Calculated properties

With DFT-PBE, we obtain for Sr2SiS4 in I-42d a formation energy of -1.55 eV per atom.
Calculations on the cesium manganese fluoride Cs₂Mn₄F₁₃ in #1 with DFT-PBE yield a volume of 17.4 Å³ per atom.
Calculations on GaSi₂P in #25 with DFT-HSE06 yield a calculated band gap of 1.41 eV.
With r2SCAN+rVV10, we obtain for Au3TeBr in P21/m a formation energy of 0.00 eV per atom.
With r2SCAN+U, we obtain for the nickel manganese oxide Ni₂MnO₃ in #164 a density of 6.29 g/cm³ and an energy above competing phases of 12 meV/atom.
Calculations on the nickel ruthenium boride NiRu₂B₂ in #127 with DFT-r2SCAN yield a formation energy of -0.22 eV per atom.
With r2SCAN+rVV10, we obtain for NiPCl₈ in #216 a density of 2.29 g/cm³, an energy above competing phases of 64 meV/atom and a cohesive energy of 2.69 eV/atom.
Calculations on the rubidium samarium oxide RbSmO₂ in #166 with r2SCAN+rVV10 yield a volume of 18.0 Å³ per atom. As measured, it has a volume of 18.23 Å³/atom (diffraction).